DFT-HSE06 run on LiMgVO4 (Cmcm) finished: theoretical least direct gap = 5.21 eV; vs lab value: band gap = 3.43 eV (powder, UV-Vis diffuse reflectance)
DFT-r2SCAN run on Sc-Co-Al compound Sc2Co2Al (Immm, no. 71) (remark: the magnetic order is undecided) finished: largest atomic moment = 0.84 μB, magnetisation = 0.00 T, size of the spin polarisation at Fermi level = 0.00 %, lead of parallel spins over the best other order = -7 meV per magnetic atom
r2SCAN+rVV10 run on ordered CoSeI0.5Cl0.5 (Pmm2, no. 25) (remark: the magnetic order is undecided) finished: net magnetic moment = 0.0 μB/atom
r2SCAN+U run on manganese scandium oxide MnSc2O4 (Fd-3m, no. 227) finished: bulk modulus = 157 GPa
DFT-r2SCAN run on Ru2Be2Ga (I4/mmm) finished: density = 8.45 g/cm³, energy above competing phases = 224 meV/atom, cohesive energy = 4.82 eV/atom, states at Fermi level = 0.57 per eV per atom
DFT-r2SCAN run on Na2CdSiO4 (Pc) finished: density = 3.79 g/cm³, energy above competing phases = 6 meV/atom, cohesive energy = 4.63 eV/atom
DFT-r2SCAN run on ordered BaZn2Sn1.5Si0.5 (P4mm, no. 99) finished: formation energy = -0.4 eV/atom
DFT-r2SCAN run on strontium cerium hafnium oxide Sr24CeHf5O36 (P-3, no. 147), (10-10) surface plane finished: surface energy = 1.0 J/m2